When intermetallic UCo2 [Fd-3m, No. 227] is calculated with SevenNet-0 (machine-learned potential), the volume is 13.8 Å³/atom. Experiment gives it a volume of 14.16 Å³/atom (diffraction). We ran PET-OMat-S (machine-learned potential) on BiSSeSr [R3m, No. 160] and found that its elastic constant C11 is 45.32 GPa, its elastic constant C12 is 81.02 GPa, its elastic constant C13 is 33.00 GPa, its elastic constant C33 is 48.86 GPa and its elastic constant C44 is 12.17 GPa. We ran N12 on Sr6SnO8 [Fm-3m] and found that its elastic constant C44 is 52.45 GPa, its Poisson's ratio (Hill average) is 0.248, its longitudinal speed of sound in a polycrystal is 5.727 km/s, its transverse speed of sound in a polycrystal is 3.313 km/s and its elastic Debye temperature is 425.4 K. When intermetallic TaCo5 [P-62m, No. 189] is calculated with PBEsol, the calculated band gap is 0.00 eV.